Compound	Symmetry	System	Theory	Remark	Result	experiment
FeCoPtMn	Pmmm	-	DFT-PBEsol	not the ground state	average volume per atom 11.8 Å³/atom	-
AsGa3P2	Imm2	in the In3P2As lattice	GFN1-xTB (tight binding)	-	bulk modulus B0 28 GPa	-
C	Fd-3m	+2% biaxial strain in the (001) plane, other dimensions held	GFN1-xTB (tight binding)	without LO-TO splitting	highest Γ-point phonon frequency 1273 cm-1	unstrained C (diamond, Fd-3m): highest zone-centre phonon = 1332 cm⁻¹ (single crystal, T2g, Raman)
S3Sb4SeTe2	-	two-dimensional structure, uniaxial strain εyy = +2.4%, y in-plane and ⊥ shortest lattice vector	DFT-PBEsol	-	lattice parameter along the a axis 3.994 Å; unit cell dimension b 7.107 Å; nearest-neighbor distance averaged over all atoms 2.763 Å; thickness excluding van der Waals radii 6.892 Å; minimum first-shell coordination distance d_min of S 2.615 Å; longest S–neighbour distance in the first coordination sphere 3.020 Å	-
rock-salt hafnium(III) nitride	Fm-3m	-	DFT (LDA)	-	ΔEf -2.21 eV atom⁻¹	formation enthalpy = -88.2 kcal/mol, or -1.91 eV/atom (B1, 298 K)
H2Hg2O5Si	Imm2	-	MACE-MPA-0 (machine-learned potential)	doubtful: it relaxed to a cell whose proportions differ from the given one's by over 8%	average volume per atom 15.2 Å³/atom	-
FeCoO4	-	sheet, +3% biaxial strain in its plane	DFT-PBEsol	-	workfunction 7.30 eV	-
AlInO8V2	P-3m1	-	PBE+U	-	lattice parameter along the a axis 5.600 Å; unit-cell parameter c 5.741 Å	-
NiS (nickel sulphide)	P42/mmc	-	PET-OMat-S (machine-learned potential)	-	average volume per atom 15.8 Å³/atom	NiS (R3m): volume = 13.96 Å³/atom (diffraction)
CdO4Sc2	Fd-3m	in the CdGa2O4 lattice	RPBE	-	theoretical direct gap Eg,dir 3.268 eV	-
Sr2CuSbO6	Fm-3m	-1% uniaxial strain along [001]	DFT-PBEsol	-	mean density of states in a window of roughly ±0.2 eV centred on EF 0.329 states/eV per atom; largest single-site spin moment (m_max) 0.012 μB; elastic strain energy 0.525 meV per atom; uniaxial tensile stress (negative in compression) -1.282 GPa	-
MnO8Sr3V	R3m	(0001)-plane biaxial strain: +3%	DFT-PBEsol	-	electron effective mass m* 1.80 m0	-